DFT results

| Formula | Symmetry | Method | Result | lab value |
|---|---|---|---|---|
| CrUO₉S | P1̄, No. 2 | hybrid DFT (HSE06) | theoretical bandgap energy 3.88 eV | - |
| wolframite-type NbScO₄ | P2/c, No. 13 | hybrid DFT (HSE06) | theoretical min. direct gap 5.17 eV | optical gap 4.8 eV (from a fit with excitons, not a Tauc plot, at room temperature, by diffuse reflectance, on a powder) |